Simulation summary

crystal & symmetry & system & functional & remark & result & measured \\
\hline
Zn2SbBr & #156 & +1% [1-100] uniaxial strain & PBE+D3(BJ) & - & mean transverse strain -0.454 % & - \\
W4S5Se3 & #6 & - & GFN1-xTB (tight binding) & - & electron effective mass 0.59 m_e & - \\
W & Im-3m & - & r2SCAN meta-GGA & - & elastic constant C44 152.1 GPa & C44 152 GPa (cubic, single crystal) \\
SnGe2O6 & #5 & (010) biaxial strain, ε = +2% & DFT-LDA & doubtful: it relaxed to a cell whose proportions differ from the given one's by over 8% & hole mass (harmonic mean over directions) 3.572 m_e; energy relative to the unstrained cell 2.643 meV/atom; mean in-plane stress, positive in tension 1.578 GPa & - \\
SiO2 & C2221 & -1% biaxial strain in the (001) plane & r2SCAN meta-GGA & - & volume 14.6 Å³/atom & unstrained SiO2 (C2221): volume 15.08 Å³/atom (diffraction) \\
zinc-blende ZnS & F-43m & - & PBE+U & - & calculated smallest direct gap 2.338 eV & band gap 3.8 eV (cubic, single crystal) \\
Pb4SiC3 & P3m1 & at 2 GPa & rev-vdW-DF2 & - & change in volume -4.063 % & - \\
Rb4Si2GeCS2 & #8 & - & GGA-PBE & doubtful & hole mass (harmonic mean over directions) 1.884 m_e & - \\
MgZnO2 & P3m1 & +3.6% uniaxial strain along [0001] & GW (G0W0 from PBE) & - & calculated smallest direct gap 3.276 eV & MgZnO2 (alloy, P63mc): band gap 4.5 eV (film) \\
Sr3Co2Ga6 & #71 & - & GGA-PBE & - & lattice constant a 4.418 Å; lattice constant b 4.545 Å; lattice constant c 24.47 Å & - \\
In4BPAs4 & #107 & - & rSCAN & doubtful: it includes the strain energy of another functional's geometry & formation energy 0.16 eV/atom & - \\
copper(I) aluminate (CuAlO2) & #160 & - & GGA-PBE & - & volume 11.5 Å³/atom & CuAlO2 (R-3m): volume 10.04 Å³/atom (diffraction) \\
CdZnMn4O8 & #22 & (001) biaxial strain, ε = +3% & LAK & - & magnetic moment 0.00 μB/atom & - \\
Ti2Cl3I3 & #38 & +0.5% [100] uniaxial strain & PBE+D3(BJ) & - & volume 29.6 Å³/atom & - \\
Sc2ZnPb & P4/mmm & - & PET-OMat-S (machine-learned potential) & - & volume 21.7 Å³/atom & - \\
GeSi7C8 & #156 & -1.5% [0001] uniaxial strain & GFN1-xTB (tight binding) & - & volume 11.3 Å³/atom & - \\